Calculated properties

When C20H14N2O2 (space group P-1) is calculated with rVV10, the cell parameter a is 7.299 Å, the unit-cell parameter b is 8.284 Å, the lattice constant c is 12.73 Å, the calculated density is 1.497 g/cc and the mean nearest-neighbour (NN) spacing is 1.153 Å. When C20H14N2O2 (P-1) is measured, a = 7.473, b = 8.323, c = 13.124 Å (single crystal, 293 K, single-crystal X-ray diffraction, on the paper's own axes). When Mg2Ni3Si (space group R-3m) is calculated with r²SCAN, the cell parameter a is 4.947 Å, the lattice constant c is 10.97 Å, the calculated density is 5.418 g/cc and the mean nearest-neighbour (NN) spacing is 2.443 Å. In experiments on it, a = 5.004, c = 11.089 Å.